| crystal | space group | case | functional | volume [Å³ per atom] | measured |
|---|---|---|---|---|---|
| Cs2SiF6 | Fm-3m | - | PBEsol+D3 | 18.0 | volume 19.52 Å³/atom (diffraction) |
| NiCoTe2 | P-3m1 | - | PBEsol | 17.7 | - |
| AlSb | P63/mmc | - | LDA | 22.6 | AlSb (F-43m): volume 28.86 Å³/atom (diffraction) |
| AlGaN2 | R3m | P = 0.5 GPa | PBE | 11.2 | - |